DFT results

formula, space group, case, measured, theory, remark, result
trigonal NiAs₂O₆, P3̄1m, +1% biaxial strain in the (0001) plane, "unstrained NiAs2O6 (P-31m): ordered moment = 2.11 μB (for Ni, neutron powder diffraction)", GGA-PBE, -, "maximum local spin moment 1.654 μ_B; E_strain 2.541 meV/atom; average in-plane normal stress (+ tensile, − compressive) 4.297 GPa"
rhombohedral scandium aluminate (ScAlO₃), R3c, -, "ScAlO3 (Pnma): volume = 9.30 Å³/atom (293 K, diffraction)", GGA-PBEsol, -, volume per atom 9.7 A^3/atom
orthorhombic CoPd₂Si₆, Immm, -, -, SCAN, -, density of states N(E) averaged over approximately EF ± 0.2 eV 0.168 states/eV per atom
HfZrSnGeO8, Pm, -0.5% uniaxial strain along [001], -, PET-OMat-S (machine-learned potential), -, E_strain 0.142 meV/atom; uniaxial stress (tension positive) -0.739 GPa
monoclinic Co₂InSb, P2₁, -1.5% uniaxial strain along [001], -, PET-MAD-S 1.6 (machine-learned potential), -, volume per atom 15.2 A^3/atom
hexagonal MgCdAsCl, P6̄m2, -, -, PET-OMAD-S (machine-learned potential), -, volume per atom 25.0 A^3/atom
rhombohedral Bi₃InS₃Se₃, R3m, -, -, PET-MAD-S 1.6+D3(BJ) (machine-learned potential), -, volume per atom 26.4 A^3/atom
hexagonal ReMoO₆, P6/mmm, -, -, GGA-PBE, -, density of states N(E) averaged over approximately EF ± 0.4 eV 0.237 states/eV per atom
WZ indium phosphide, -, -, InP (F-43m): bulk modulus = 72.47 GPa, GFN1-xTB (tight binding), -, bulk modulus B0 68 GPa
monoclinic NaCrWS₄, P2/m, -, -, GGA-PBE, -, volume per atom 20.0 A^3/atom
trigonal AlIn₂N₃, P3̄m1, -, -, GGA-PBEsol, -, volume per atom 11.1 A^3/atom
cubic ordered In₀.₅Ga₀.₅, Pm3̄m, -, -, revPBE, -, density of states N(E) averaged over approximately EF ± 0.2 eV 0.432 states/eV per atom; average Fermi velocity 13.60 10⁵ m/s
Ta3Ge2Si, P-3m1, -, -, PET-OMAD-S (machine-learned potential), -, lowest Γ-point phonon frequency excluding acoustic modes (imaginary reported as negative) 58.18 cm^-1
monoclinic KFeSe₂, C2/c, +1% biaxial strain in the (001) plane, -, r2SCAN meta-GGA, -, total magnetic moment per atom 0.00 μB per atom
tetragonal Ag₄PdNiSn₂, P4̄m2, -, -, PET-OMat-S (machine-learned potential), doubtful: it relaxed to a cell whose proportions differ from the given one's by over 8%, bulk modulus B0 89 GPa
trigonal LuYAl₂O₆, P3̄m1, -, -, optB88-vdW, -, volume per atom 11.8 A^3/atom
tetragonal Ca₂ZrHfO₆, P4mm, -, -, GGA-PBE, without LO-TO splitting, highest phonon wavenumber at q = 0 (without LO–TO splitting) 808 cm^-1
BaN2, C2/c, -1.2% uniaxial strain along [100], -, PET-OMat-S (machine-learned potential), -, E_strain 0.233 meV/atom; uniaxial stress (tension positive) -0.335 GPa
ZrO2, P42/nmc, -2.25% uniaxial strain along [110], "ZrO2 (tetragonal, P42/nmc): smallest direct gap = 5.87 eV (film, nanostructure, 5 nm layers in Al2O3 nanolaminate, Al2O3 absorption subtracted, optical transmission and reflection)", HSE06@PBE, -, "computed direct gap Eg,dir 6.109 eV"
cubic boron arsenide, -, -, volume = 13.63 Å³/atom (diffraction), LAK, -, volume per atom 14.1 A^3/atom
tetragonal Ag₂CoSn, P4/nmm, +3.6% shear strain between [001] and [110], -, GGA-PBEsol, -, average nearest-neighbour interatomic distance 2.666 Å; smallest first-neighbour distance of cobalt 2.560 Å; largest Co–ligand distance in the first coordination shell 2.890 Å
In3Al3N5P, P3m1, -0.75% biaxial strain in the (0001) plane, -, r2SCAN meta-GGA, -, "E_strain 1.533 meV/atom; average in-plane normal stress (+ tensile, − compressive) -2.087 GPa"
AgInS2, P63/mmc, -, -, MACE-MPA-0 (machine-learned potential), -, formation enthalpy -0.34 eV/atom
Mn2TeSe, R-3m, +3% shear strain between [11-20] and [0001], -, GGA-PBEsol, -, maximum local spin moment 3.879 μ_B; E_strain 2.285 meV/atom; τ_shear 1.201 GPa